Crystal & Space group & Theory & Remark & Computed band gap [eV] & experiment \\
\hline
WMo2 & I4/mmm & r2SCAN & - & 0.00 & - \\
ordered RhGa0.5Al0.5 & P4/mmm, tetragonal & r2SCAN & - & 0.00 & - \\
PrGaO3 & Pnma & GW (G₀W₀@r²SCAN) & 4f levels left out & 5.99 & - \\
Au3 Ca4 Sn1 & Pmm2, orthorhombic & r2SCAN & - & 0.00 & - \\
F5 Fe1 Rb2 & P4/mmm, tetragonal & HSE06 & - & 4.88 & - \\
F6 Li1 Mo1 V1 & P-31c, trigonal & HSE06 & - & 3.16 & - \\
Ga3 Mn1 & P42/mnm, tetragonal & r2SCAN & - & 0.00 & - \\
F3 O5 V3 & Cc, monoclinic & HSE06 & - & 2.09 & - \\
PdCl4 & C2/c & r²SCAN+rVV10 & - & 0.84 & - \\
Cs4TlPb3F12 & Im-3m & r2SCAN & - & 0.00 & - \\
Cs2 Fe1 I4 & P21/m, monoclinic & r²SCAN+U+rVV10 & - & 2.71 & - \\
Al1 Ni1 O4 Sc1 & Imma, orthorhombic & HSE06 & - & 4.90 & - \\
Er5 Si4 & P21/c, monoclinic & r2SCAN & 4f levels left out & 0.00 & - \\
S2 Tb1 Tl1 & R-3m, rhombohedral & HSE06 & 4f levels left out & 2.12 & - \\
Co3 Th1 & R-3m, rhombohedral & r2SCAN & - & 0.00 & - \\
Zr3Ir2 & P-3m1 & r2SCAN & - & 0.00 & - \\
Cl4 Li2 Pt1 & P4/mmm, tetragonal & HSE06 & - & 2.37 & - \\
C18H18Eu2N2O22 & P-1 & HSE06 & - & 2.82 & - \\
BaZrS3 & Pm-3m & HSE06 & - & 1.21 & BaZrS3 (Pnma): band gap 1.78 eV (powder, diffuse reflectance) \\
As1 Ca4 N1 Sb1 & Cmcm, orthorhombic & HSE06 & - & 0.00 & - \\
Ac2 La1 Na3 Te6 & C2/m, monoclinic & r²SCAN+rVV10 & - & 1.87 & - \\
Y6InSi2 & Immm & r2SCAN & - & 0.00 & - \\
olivine-type CaYGaO4 & Pnma, orthorhombic & GW (G₀W₀@r²SCAN) & - & 6.17 & - \\
C1 In1 V2 & R-3m, rhombohedral & r2SCAN & - & 0.00 & - \\